compound	symmetry	method	remark	result	experiment
gallium orthophosphate	P6222	DFT (r2SCAN)	-	computed bandgap 5.20 eV	GaPO4 (P3121): band gap 7.1 eV
ZrPtGe(001) [Pnma] on a KYS2(0001) [R-3m] substrate	-	r2SCAN+rVV10 with HSE06 band edges	this method failed a lab check: a barrier's change between two metals on one substrate	electron barrier height 1.92 eV; hole barrier height 1.33 eV	-